{"formula": "sodium zirconium oxide (Na2ZrO3)", "sg": "C2/m", "xc": "a hybrid's calculation of manganese's light (HSE06 ΔSCF on r2SCAN+U's structure, scaled to measurement)", "Mn⁴⁺ ²E emission energy [eV]": 1.89}
{"formula": "pyrochlore yttrium dititanate", "xc": "a hybrid's calculation of manganese's light (HSE06 ΔSCF on r2SCAN+U's structure, scaled to measurement)", "Mn⁴⁺ ²E emission energy [eV]": 1.87}